Calculated properties

When the CuBa$_{2}$Si(100) surface (Cmcm, no. 63) is calculated with r²SCAN, the E$_{vac}$ − E$_{F}$ is 2.6 eV. When InNi$_{4}$Tm (F$\bar{4}$3m, no. 216) is calculated with r²SCAN, the heat of formation is -0.4 eV per atom. When BiTlCl$_{6}$ (C2/m, no. 12) (start: r²SCAN) is calculated with G0W0 from r2SCAN, the lowest direct r2SCAN+G0W0 bandgap is 3.45 eV and the energy of the minimum direct gap above E$_{g}$ in r²SCAN-based G₀W₀ is 0.37 eV. We ran r²SCAN on lithium selenate (I$\bar{4}$2d, no. 122) and found that its calculated density is 3.21 g/cc, its energy above the convex hull of competing phases is 16 meV per atom and its cohesive energy (E$_{coh}$) is 3.99 eV per atom. We ran band alignment in G0W0 (on r2SCAN's bands) on the (010) surface of Cd4Te3S (Pmm2) and found that its quasiparticle ionisation energy (IE) from G_0W_0 is 6.27 eV and its EA (G0W0, most stable surface) is 4.72 eV. When InScBa$_{2}$O$_{5}$ (P4/nmm, no. 129) is calculated with r²SCAN, the calculated density is 5.92 g/cc, the energy above the convex hull of competing phases is 32 meV per atom and the cohesive energy (E$_{coh}$) is 5.60 eV per atom. We ran r2SCAN+rVV10 on MgRb$_{2}$Cl$_{4}$ (I4/mmm, no. 139) and found that its magnetization M is 0.0 μB per atom. We ran our DFT code (PBEsol) on Si: the Si(001) surface with 1 C, 2 Si and 2 H added, structure a0c83e and found that its total energy change from the initial state is -3.03 eV. We ran BEEF-vdW on NiZrSi (F$\bar{4}$3m, no. 216) (compare: structure) and found that its formation energy calculated with the BEEF-vdW functional is -0.770 eV per atom, its formation energy uncertainty from the BEEF-vdW ensemble is 0.076 eV per atom, its BEEF-vdW error estimate for the energy above the trial's reported lower-lying structure is 108 meV per atom and its fraction of the ensemble placing it below the lower-energy structure in its trial report is 11 %. When hafnium tetrachloride (P2/c, no. 13) is calculated with HSE06, the calculated direct gap E$_{g}$^dir is 5.23 eV. We ran r2SCAN+rVV10 on Ba5Ge3H (I4/mcm) and found that its magnetization M is 0.0 μB per atom. We ran r²SCAN on interstitial H in LaY2Pt (Pnma) and found that its E$_{b}$ of one added H atom is 0.95 eV, its partial atomic volume of a single added H atom is 2.7 Å³ and its change in the cell's net magnetic moment due to a single hydrogen interstitial is -1.91 μB. When lead tetrafluoride (I4/mmm, no. 139) is calculated with HSE06, the calculated direct gap E$_{g}$^dir is 4.33 eV. We ran VASP (PBE+U) on the As center in Al$_{8}$Ga$_{28}$N$_{36}$ and found that its defect level above the VBM is 0.3470 eV, its h⁺ capture barrier is 0.00741 eV, its log10 of the hole-capture rate coefficient is -6.44 cm³/s and its E$_{em}$ is 3.14 eV. When SrBaSi$_{2}$O$_{6}$ (P2$_{1}$, no. 4) (pH: 7) is calculated with a Pourbaix diagram (r2SCAN, with tabulated energies of ions and oxides), the Pourbaix decomposition energy at pH 7 and 1.23 V is 0.20 eV per atom, the fraction of non-O, non-H atoms dissolved or released as gas at pH 7 and 1.23 V is 100 % and the volume ratio of oxygen-containing solid products to the parent phase at pH 7 and 1.23 V is 0.0. When V$_{4}$Ba$_{7}$O$_{17}$ (R$\bar{3}$m, no. 166) is calculated with r²SCAN, the calculated E$_{gap}$ is 3.4 eV. When the 1.2 nm HfO$_{2}$ film on 0.4 nm SiO$_{2}$ with a top electrode of TiC, 3 C in the oxygen atomic layer and 4 W in the contact layer is calculated with our DFT code (PBE), the gate threshold voltage is 0.524 V, the 2D carrier density in the channel is 4.00 10¹²/cm², the Φ$_{m}$,eff is 4.71 eV and the work of separation is 8.35 J/m^2. We ran rev-vdW-DF2 on tantalum trisulfide (P2$_{1}$/m, no. 11) and found that its sliding barrier ΔE$_{slide}$ is 2.40 meV/Å^2 and its interlayer slip barrier (harder-to-shear interface if there are two) is 2.40 meV/Å^2. When Nb$_{4}$Sc (P4/nmm, no. 129) is calculated with GGA-PBE, the calculated density is 7.13 g/cc, the energy above the convex hull of competing phases is 44 meV per atom, the cohesive energy (E$_{coh}$) is 6.37 eV per atom and the N(E$_{F}$) is 1.53 per eV per atom. When CaBaSbH (P4/nmm, no. 129) is calculated with r2SCAN+rVV10, the magnetization M is 0.0 μB per atom. We ran HSE06 on ZrCuTlSe$_{3}$ (Cmcm, no. 63) and found that its calculated direct gap E$_{g}$^dir is 1.09 eV. We ran HSE06 on RhGaF$_{6}$ (R$\bar{3}$, no. 148) and found that its V/N is 12 Å^3/atom. We ran r2SCAN+rVV10 on Mg$_{4}$Te$_{3}$Se (P$\bar{4}$m2, no. 115) and found that its V/N is 31 Å^3/atom. We ran our DFT code (PBEsol) on MoS2: monolayer MoS2 with 2 Ni and 1 Re added, and 1 Mo and 1 S removed, structure d2f6d5 and found that its total energy change from the initial state is 0.09 eV. We ran r²SCAN on Nb$_{4}$Li$_{3}$RbO$_{8}$ (P$\bar{3}$m1, no. 164) and found that its calculated direct gap E$_{g}$^dir is 1.77 eV. When the (010) surface of PtBiSb (Pca21) is calculated with RPBE, the E$_{ad}$ of H using RPBE is 0.14 eV, the ΔE$_{ads}$(CO) at the RPBE level is -0.54 eV and the relative adsorption energy E$_{ad}$(H) − E$_{ad}$(CO) at the RPBE level is 0.68 eV. When phosphorus replacing sulfur in ScLaS$_{3}$ (Pnma, no. 62) is calculated with r2SCAN+rVV10, against HSE06's band edges, the defect donor level below the conduction band edge is 1.67 eV, the acceptor transition level relative to the valence band maximum is 1.11 eV and the distance of the deepest charge transition level from the closer band edge is 1.11 eV. When the In$_{2}$Pt$_{3}$(0001) surface (P6$_{3}$/mmc, no. 194) is calculated with GGA-PBE, the E$_{vac}$ − E$_{F}$ is 4.8 eV. We ran r²SCAN on the Pt$_{6}$Rh$_{9}$Ti$_{3}$H$_{2}$(010) surface (C2, no. 5) (same facet, different termination) and found that its surface energy γ is 1.3 J/m^2. When the (111) surface of PtZnSn (F-43m) is calculated with PET-MAD, the E$_{TS}$ for H$_{2}$O dissociation (relaxed and evaluated with an ML potential) is 0.42 eV, the MLIP molecular adsorption energy of H$_{2}$O (MLIP-relaxed structures) is -0.46 eV and the machine-learned force field (MLFF) energy of side-by-side H$_{2}$O dissociation products at MLFF-optimized geometries is -0.13 eV. When the B-type NiSi$_{2}$ contact to 3 × 10²⁰ cm⁻³ doped Si with 1/3 monolayer of Al in atomic plane 0 is calculated with VASP (PBE), the energy barrier for electrons is 0.571 eV, the Fermi-level penetration into the slab's own bands is 0.00 eV and the log₁₀ of the contact resistivity for p-type doping is -9.16 Ω cm². When gamma-iron disilicide is calculated with r²SCAN, the maximum on-site magnetic moment is 0.93 μB, the magnetization is 0.00 T, the absolute spin polarisation at the Fermi level is 0.0 % and the FM stabilisation energy against the most favourable competing order is -14 meV per magnetic atom.